Simulation summary

FeGeO6H6 (P1, #1) was studied in r2SCAN+rVV10, where its volume equals 7 Å³/atom.

YAg2 (I4/mmm) was studied in PET-OMat (a learned potential that was trained on PBE), at its own relaxed structure and not DFT's, where its volume equals 22 Å³/atom.

trinickel boride (Ni3B) (Pnma, #62) was studied in vdW-DF3-opt2, where its volume equals 9 Å³/atom. Measurements on it find a volume of 9.48 Å³/atom (293 K, diffraction).

Within RPBE, argyrodite (Ag8GeS6) (remark: it relaxed far from the starting structure) is found to have a volume of 22 Å³/atom. In the lab, Ag8GeS6 (Pna21) shows a volume of 19.99 Å³/atom (diffraction).

Within r2SCAN+rVV10, rock-salt calcium telluride is found to have a volume of 32 Å³/atom. Experiment gives CaTe (Fm-3m) a volume of 31.93 Å³/atom (diffraction).

Within revPBE, HfGeO4 (I41/a) is found to have a volume of 11 Å³/atom. Experimentally, it has a volume of 10.34 Å³/atom (diffraction).

Within PBE0, manganese metagermanate (MnGeO3) (Pbca, #61) is found to have a volume of 12 Å³/atom. In experiments on it, the volume is 12.07 Å³/atom (diffraction).

alpha-manganese sulfide was studied in optB88-vdW, where its volume equals 17 Å³/atom. In experiments on it, the volume is 17.82 Å³/atom (diffraction).

antifluorite sodium sulfide (Fm-3m, #225) was studied in PBE0, where its volume equals 23 Å³/atom. In experiments on Na2S (Fm-3m), the volume is 23.39 Å³/atom (diffraction).

Within r2SCAN, rhombohedral antimony (R-3m, #166) is found to have a volume of 32 Å³/atom. In the lab, Sb (R-3m) shows a volume of 30.21 Å³/atom (299 K, diffraction).

cubic praseodymium dihydride was studied in r2SCAN, where its volume equals 14 Å³/atom. When PrH2 (Fm-3m) is measured, the volume is 13.99 Å³/atom (diffraction).

zinc molybdenum oxide (Zn2Mo3O8) (P6_3mc, #186) was studied in BLYP, where its volume equals 12 Å³/atom. In the lab, it shows a volume of 10.94 Å³/atom (diffraction).

δ-aluminum oxyhydroxide (Pmn2_1, #31) was studied in HSEsol, where its volume equals 7 Å³/atom. In experiments on AlO(OH) (Pmn21), the volume is 7.05 Å³/atom (diffraction).

Within r2SCAN-L, tetragonal AuCsCl3 perovskite (I4/mmm, #139) is found to have a volume of 30 Å³/atom. When AuCsCl3 (I4/mmm) is measured, the volume is 30.49 Å³/atom (diffraction).

γ-CuI (F-43m) was studied in HSE06, where its volume equals 28 Å³/atom. In experiments on CuI (F-43m), the volume is 29.08 Å³/atom (diffraction).

Ba3GeS5 (Pnma) was studied in revPBE, where its volume equals 30 Å³/atom. Experimentally, Ba3GeS5 (Pnma) has a volume of 27.49 Å³/atom (296 K, diffraction).

L21 SnHfNi2 was studied in revPBE, where its volume equals 16 Å³/atom. Experiment gives it a volume of 15.19 Å³/atom (diffraction).

VAu2 (Cmcm) was studied in MACE-MPA-0 (a learned potential that was trained on PBE), at its own relaxed structure and not DFT's (remark: in space group I4/mmm), where its volume equals 17 Å³/atom. In experiments on it, the volume is 15.93 Å³/atom (diffraction).

tetragonal bismuth oxybromide was studied in SCAN, where its volume equals 22 Å³/atom. When BiOBr (P4/nmm) is measured, the volume is 20.64 Å³/atom (diffraction).

CaTa4O11 (P6322) was studied in r2SCAN+D3, where its volume equals 13 Å³/atom. As measured, it has a volume of 12.84 Å³/atom (diffraction).

bismuthinite (bismuth sulfide) (Pnma, #62) was studied in HSEsol, where its volume equals 25 Å³/atom. Experimentally, it has a volume of 24.91 Å³/atom (diffraction).

V (Im-3m) was studied in revPBE, where its volume equals 14 Å³/atom. Measurements on it find a volume of 13.88 Å³/atom (diffraction).

ErAu2 (I4/mmm) was studied in MS2, where its volume equals 20 Å³/atom. In experiments on ErAu2 (I4/mmm), the volume is 19.94 Å³/atom (diffraction).

Within r2SCANh, lanthanum zirconium sulfide (La2ZrS5) (Pnma, #62) is found to have a volume of 22 Å³/atom. As measured, it has a volume of 21.71 Å³/atom (100 K, diffraction).